crystal & space group & method & volume [Å^3/atom] & experimental value \\
\hline
AuCsCl2 & No. 140 & r2SCAN & 34.6 & - \\
Li4GeO4 & No. 215 & r2SCANh & 9.0 & Li4GeO4 (Cmcm): volume 9.60 Å³/atom (diffraction) \\
NpK2F8 & No. 139 & r2SCAN & 19.3 & - \\
Li2CuO4 & No. 10 & PBE & 9.7 & - \\